Computed values

monoclinic LaH(CN$_2$) (P2$_1$/m) / r²SCAN / volume: 13 Å³/atom
trigonal Ta$_3$Cr$_8$Ga (P3m1) / r²SCAN / volume: 13 Å³/atom
tetragonal YNiRhB$_2$C (I$\bar{4}$m2) / r²SCAN / volume: 11 Å³/atom
orthorhombic AuSeBr (Pnma) / r2SCAN+rVV10 / volume: 26 Å³/atom; vs measured: volume = 25.44 Å³/atom (diffraction)